At the PBE+D3(BJ) level, the (11-20) face of wurtzite InAs (4.4 Å thick film) shows an electron affinity of 3.37 eV. When InAs (F-43m) is measured, the electron affinity is 4.9 eV.
According to DFT (PBEsol), beta-TaNO has a theoretical widest gap near the Fermi level of 1.886 eV and a theoretical gap between filled and empty levels of 1.886 eV. When it is measured, the band gap is 2.4 eV (powder, diffuse reflectance).
According to DFT (PBE), Al4 As3 P1 [Pm] has a density of 3.184 g/cm³, a mean distance to the nearest neighbour of 2.445 Å, a lattice constant a of 6.963 Å, a lattice constant b of 4.021 Å, a lattice constant c of 7.159 Å and a β of the conventional cell of 108.9 °.
According to PW91, Se substituting for Bi in InBAsBi [R3m] (14.3% Se) (remark: doubtful) has a density of states within about 0.4 eV of the Fermi level of 0.136 states/eV per atom.